First-principles data

With DFT-PBEsol, we obtain for InAlSb2 (R3m) (+0.75% biaxial strain in the (0001) plane) a hole conductivity effective mass (directional harmonic mean) of 0.064 m_e, a strain energy of 1.099 meV/atom and an average in-plane stress (tensile positive) of 0.736 GPa.
With PET-OMAD-S (machine-learned potential), we obtain for LiMgSn (P6_3/mmc) an E_f of -0.29 eV per atom.
Calculations on defect pyrochlore CsW2O6 (+3% (001) biaxial strain) with DFT-PBE yield a crystal density of 6.717 g/cm³, an average nearest-neighbor distance ⟨d_NN⟩ of 2.101 angstrom, a shortest center-to-vertex distance in the Cs coordination polyhedron of 3.224 angstrom, a maximum first-shell Cs–neighbour separation r_max of 3.428 angstrom and a lattice strain perpendicular to the (001) planes of -2.186 %.
As measured, unstrained Ba2Fe2OS2F2 (I4/mmm) has a = 4.124, c = 19.088 Å (diffraction). Calculations on Ba2Fe2OS2F2 (I4/mmm) (-1.2% uniaxial strain along [001]) with DFT-PBEsol yield a cell parameter a of 4.056 angstrom, a lattice parameter c of 18.87 angstrom, a crystal density of 5.397 g/cm³, an average nearest-neighbor distance ⟨d_NN⟩ of 2.401 angstrom, a shortest center-to-vertex distance in the S coordination polyhedron of 2.573 angstrom and a maximum first-shell S–neighbour separation r_max of 2.573 angstrom.